{"compound": "Ag2CdS4", "space_group": "I41/a", "method": "PBE0", "theoretical VBM–CBM gap [eV]": 1.1}
{"compound": "V2CSi", "space_group": "Pmn21", "method": "r2SCAN meta-GGA", "theoretical VBM–CBM gap [eV]": 0.0}
{"compound": "tetragonal NaCu2VSe4", "space_group": "P-42m, #111", "method": "HISS+SOC", "theoretical VBM–CBM gap [eV]": 2.0}
{"compound": "hexagonal Mg3ZnNi2In3", "space_group": "P-62m, #189", "method": "HSE06 hybrid DFT", "theoretical VBM–CBM gap [eV]": 0.0}
{"compound": "orthorhombic BeZn2Se3", "space_group": "Imm2, #44", "system": "on the lattice of BeZn2S3", "method": "WC", "theoretical VBM–CBM gap [eV]": 2.3}
{"compound": "tetragonal BeGaAlSe4", "space_group": "I-4, #82", "system": "-0.8% biaxial strain in the (001) plane", "method": "r²SCAN+D3(BJ)", "theoretical VBM–CBM gap [eV]": 2.4}
{"compound": "SrPdF6", "space_group": "Fm-3m", "system": "on the lattice of CaPdF6", "method": "HSE06 hybrid DFT", "theoretical VBM–CBM gap [eV]": 4.8}
{"compound": "trigonal NaSnIrH6", "space_group": "P3m1, #156", "method": "WC", "theoretical VBM–CBM gap [eV]": 1.3}
{"compound": "monoclinic Al2SSe2", "space_group": "Cc, #9", "system": "+2% biaxial strain in the (010) plane", "method": "DD-r²SCANH", "theoretical VBM–CBM gap [eV]": 4.3}
{"compound": "Na2NiZnO4", "space_group": "P2/m", "system": "+2.4% uniaxial strain along [100]", "method": "r2SCAN meta-GGA", "theoretical VBM–CBM gap [eV]": 0.0}
{"compound": "KAgTe", "space_group": "P-6m2", "method": "HSE06 hybrid DFT", "theoretical VBM–CBM gap [eV]": 1.1}
{"compound": "trigonal NbTi3Sb2P2", "space_group": "P3m1, #156", "system": "-1.5% uniaxial strain along [0001]", "method": "r²SCAN+SOC", "theoretical VBM–CBM gap [eV]": 0.0}
{"compound": "tetragonal In4PAs2Sb", "space_group": "P-4m2, #115", "method": "r2SCAN meta-GGA", "remark": "doubtful: the gap is so narrow that the bands may be crossed or inverted", "theoretical VBM–CBM gap [eV]": 0.1}
{"compound": "rhombohedral Cs2SnS2O8", "space_group": "R-3m, #166", "method": "DFT (PBEsol)", "theoretical VBM–CBM gap [eV]": 3.8}
{"compound": "CdSb2", "space_group": "I4122", "system": "+1.5% biaxial strain in the (110) plane", "method": "HSE06 hybrid DFT", "theoretical VBM–CBM gap [eV]": 0.3}
{"compound": "tetragonal Cs4KCuO2Te", "space_group": "P4/mmm, #123", "method": "HSE06 hybrid DFT", "theoretical VBM–CBM gap [eV]": 2.0}
{"compound": "orthorhombic AlCu", "space_group": "Cmmm, #65", "experimental value": "AlCu (C2/m): band gap = 0 eV (metallic, no gap)", "method": "HSE06 hybrid DFT", "theoretical VBM–CBM gap [eV]": 0.0}
{"compound": "Ti3Ir2NiZnAl2", "space_group": "Amm2", "method": "DFT-LDA", "theoretical VBM–CBM gap [eV]": 0.0}
{"compound": "monoclinic Ca4PBiBrCl", "space_group": "P2/m, #10", "method": "DFT-LDA", "theoretical VBM–CBM gap [eV]": 0.4}
{"compound": "tetragonal AgCu2AlO4", "space_group": "I-42m, #121", "method": "HISS", "theoretical VBM–CBM gap [eV]": 3.2}
{"compound": "tetragonal BaGa2Se4", "space_group": "I4/m, #87", "method": "DFT-LDA", "theoretical VBM–CBM gap [eV]": 2.1}
{"compound": "monoclinic TaMo2N", "space_group": "C2/m, #12", "method": "HSE06 hybrid DFT", "theoretical VBM–CBM gap [eV]": 0.0}
{"compound": "Sr4SeTe3", "space_group": "Cmmm", "system": "on the lattice of Ba4SeTe3", "method": "DFT (PBEsol)", "theoretical VBM–CBM gap [eV]": 1.9}
{"compound": "trigonal Ti3STe5", "space_group": "P3m1, #156", "method": "SCAN+rVV10", "theoretical VBM–CBM gap [eV]": 0.0}
{"compound": "Ni2AgIn3", "space_group": "Cmmm", "method": "HISS", "theoretical VBM–CBM gap [eV]": 0.0}
{"compound": "monoclinic CuAl3", "space_group": "P2/c, #13", "method": "r2SCAN meta-GGA", "theoretical VBM–CBM gap [eV]": 0.0}
{"compound": "monoclinic BaZrAsPO8", "space_group": "Cm, #8", "system": "-2.4% biaxial strain in the (001) plane, other dimensions held", "method": "HSE06 hybrid DFT", "theoretical VBM–CBM gap [eV]": 6.0}
{"compound": "RbAlSe2", "space_group": "I4/mcm", "method": "DD-r²SCANH", "theoretical VBM–CBM gap [eV]": 4.8}
{"compound": "InAlO3", "space_group": "R3c", "system": "on the lattice of BiAlO3", "method": "HSE06 hybrid DFT", "theoretical VBM–CBM gap [eV]": 3.5}
{"compound": "α-tin selenide", "system": "+1.6% uniaxial strain along [100]", "experimental value": "unstrained SnSe (orthorhombic layered (GeS type), Pnma): band gap = 0.8 eV (single crystal, 300 K, optical reflectance)", "method": "DFT-LDA", "theoretical VBM–CBM gap [eV]": 0.6}
{"compound": "trigonal GaB2NP2", "space_group": "P3m1, #156", "method": "MS2", "theoretical VBM–CBM gap [eV]": 1.4}
{"compound": "rhombohedral GaBP2", "space_group": "R3m, #160", "system": "+3% biaxial strain in the (0001) plane", "method": "HSE06 hybrid DFT", "theoretical VBM–CBM gap [eV]": 1.5}